AM05 run on Cd3Zn5 [Pmm2], at p = 9 GPa finished: electronic DOS in a window of about ±0.2 eV centered on the Fermi energy = 0.232 states/eV per atom
PBEsol run on Sr3V2O8 [R-3m] finished: Hill-averaged shear modulus G_H = 36.34 GPa, Young's modulus (Voigt–Reuss–Hill average) = 96.07 GPa, C11 = 122.8 GPa, C12 = 53.22 GPa, C13 = 69.34 GPa
GW (G₀W₀@PBE) run on Mg2OsH6 [Fm-3m], +2% (111) biaxial strain finished: computed electronic band gap = 4.6 eV
PBE+U run on YCrO3 [Pnma] (remark: not the ground state) finished: net magnetic moment μ = 0.6 μB per atom
vdW-DF-cx run on L12 ScIn3 finished: bulk modulus B = 62 GPa
PBE run on rock-salt AgCl [Fm-3m], +1.5% biaxial strain in the (110) plane finished: atomic volume = 22 Å^3/atom [lab value: unstrained AgCl (Fm-3m): volume = 21.33 Å³/atom (diffraction)]
AM05 run on hexagonal-diamond Ge [P6_3/mmc], at p = 3 GPa finished: frequency of the lowest Γ-point optical mode (negative values denote imaginary frequencies) = 46.51 cm-1
PBEsol run on PbHfSb2S2 [P4mm] (remark: doubtful) finished: electronic DOS in a window of about ±0.2 eV centered on the Fermi energy = 0.027 states/eV per atom
PBE run on Sr2MgGe2O7 [P-421m], +0.5% uniaxial strain along [001] (remark: doubtful) finished: harmonic average of the effective mass of holes over crystal directions = 5.662 m_0
PET-MAD-S 1.6 (machine-learned potential) run on TiNbCAl [R3m] (remark: without LO-TO splitting) finished: top zone-centre optical mode = 658 cm-1
GLLB-SC run on Si2CGe [I-42d], -1% (001) biaxial strain finished: computed electronic band gap = 1.2 eV
PBEsol run on ZrS2 [Pca2_1], uniaxial strain ε = +1.5% along [100] finished: electron effective mass m* = 0.79 m_0